{"formula": "AlInNb2O8", "sg": "P2", "xc": "DFT-PBEsol", "static permittivity": 24.1}
{"formula": "BeHF", "sg": "#24", "case": "-1% biaxial strain in the (100) plane", "xc": "DFT-PBEsol", "static permittivity": 3.7}
{"formula": "LiScNiSn", "sg": "#216", "xc": "DFT-PBEsol", "remark": "doubtful", "static permittivity": 29.1}
{"formula": "Sr2ZnTe2F2", "sg": "P-4m2", "xc": "DFT (r2SCAN)", "static permittivity": 11.7}
{"formula": "SnS2", "sg": "#227", "xc": "DFT-PBEsol", "remark": "doubtful", "static permittivity": 13.7, "measured": "SnS2 (P-3m1): static permittivity = 17.8 (in the basal plane)"}
{"formula": "monoclinic Cu2SiS3", "sg": "Cc", "case": "+3.6% uniaxial strain along [001]", "xc": "DFT (r2SCAN)", "remark": "doubtful", "static permittivity": 10.4}
{"formula": "rock-salt SrO", "sg": "Fm-3m", "case": "+1.6% biaxial strain in the (001) plane", "xc": "DFT (r2SCAN)", "static permittivity": 19.2, "measured": "unstrained SrO (Fm-3m): static permittivity = 13.3 (273 K, dielectric measurement at 2 MHz)"}
{"formula": "Rb2SeBr4", "sg": "#139", "case": "+1% biaxial strain in the (110) plane", "xc": "DFT (r2SCAN)", "static permittivity": 6.6}
{"formula": "Rb2LaBiTe4", "sg": "#10", "xc": "DFT-PBEsol", "static permittivity": 20.6}
{"formula": "YCuSnSe2S", "sg": "#9", "case": "+2.4% biaxial strain in the (100) plane", "xc": "DFT (r2SCAN)", "static permittivity": 21.7}
{"formula": "ZnAlBO4", "sg": "I-4", "case": "+0.8% biaxial strain in the (001) plane", "xc": "DFT (r2SCAN)", "static permittivity": 6.8}
{"formula": "ZnV2O6", "sg": "#5", "xc": "DFT-PBEsol", "remark": "doubtful: this method may have relaxed the cell to another structure than the given one", "static permittivity": 12.8, "measured": "static permittivity = 14.6 (by microwave dielectric measurement, on a sintered ceramic)"}